Within PBEsol, Al5P4Sb in Imm2 (on the lattice of Ga5P4Sb) is found to have a calculated minimum direct energy gap of 0.381 eV. BiNaK2 in P63/mmc (-1% biaxial strain in the (0001) plane) was studied in r²SCANh, where its calculated minimum direct energy gap equals 0.694 eV. Within GW (G₀W₀@PBEsol), YGaN2 in P-4m2 is found to have a calculated minimum direct energy gap of 2.549 eV. Within HSE06, GaIn3P3Sb in Pmm2 is found to have a calculated minimum direct energy gap of 0.520 eV. GaInCu2Se4 in I-4 was studied in GW (G₀W₀@r²SCAN), where its calculated minimum direct energy gap equals 0.469 eV. GaAl2BAs4 in P3m1 was studied in HSE06, where its calculated minimum direct energy gap equals 0.709 eV. SrPbF6 in R-3 was studied in HSE06, where its calculated minimum direct energy gap equals 5.185 eV. Within HSE06, Mg2Zn3S5 in R3m is found to have a calculated minimum direct energy gap of 3.507 eV. Within DD-RSH-CAM, CsRbLi4Cl6 in C2/m is found to have a calculated minimum direct energy gap of 8.740 eV. Within HSE06, Cd4MgSeTe4 in Imm2 is found to have a calculated minimum direct energy gap of 1.710 eV. Mg2GeO4 in Cmc21 (at 5 GPa) was studied in HSE06, where its calculated minimum direct energy gap equals 5.713 eV. Experiment gives Mg2GeO4 (spinel, Fd-3m) an optical gap of 5.1 eV (film, spectroscopic ellipsometry). Within LDA, BTe in P-3m1 is found to have a calculated minimum direct energy gap of 2.572 eV. Within DD-r²SCANH, NaRbPH in P3m1 is found to have a calculated minimum direct energy gap of 2.731 eV. B3As2Sb in I-4m2 (+4.5% shear strain between [001] and [110]) was studied in HSE03, where its calculated minimum direct energy gap equals 1.259 eV. Within HSE06+D3, WSSe in P-6m2 is found to have a calculated minimum direct energy gap of 1.346 eV. When WSSe (alloy, P63/mmc) is measured, the optical gap is 1.77 eV (1 layer, micro-photoluminescence peak). Al2In2PAs3 in P3m1 (+1.2% biaxial strain in the (10-10) plane) was studied in GLLB-SC, where its calculated minimum direct energy gap equals 1.320 eV. WSrMg2O6 in C2/m was studied in LAK, where its calculated minimum direct energy gap equals 3.833 eV. CaZnP in C2/m (+3% uniaxial strain along [010], other dimensions held) was studied in GW (G₀W₀@r²SCAN), where its calculated minimum direct energy gap equals 1.471 eV. Ga2Au2Se3S in Pm (on the lattice of Au2Al2Se3S) was studied in HSE06+D3, where its calculated minimum direct energy gap equals 2.065 eV. Within GW (G₀W₀@r²SCAN), BeCd2Zn3Te6 in P3m1 is found to have a calculated minimum direct energy gap of 2.006 eV. Within PBEsol, PbSrBa2Se4 in P2/m (+2.25% biaxial strain in the (001) plane, other dimensions held) is found to have a calculated minimum direct energy gap of 2.173 eV. Within HSE03, CsYSe2 in R-3m is found to have a calculated minimum direct energy gap of 3.233 eV. K2RbCsI4 in P2/m was studied in r2SCAN, where its calculated minimum direct energy gap equals 4.449 eV. AlNaS2 in R-3m was studied in Hartree-Fock, where its calculated minimum direct energy gap equals 10.66 eV.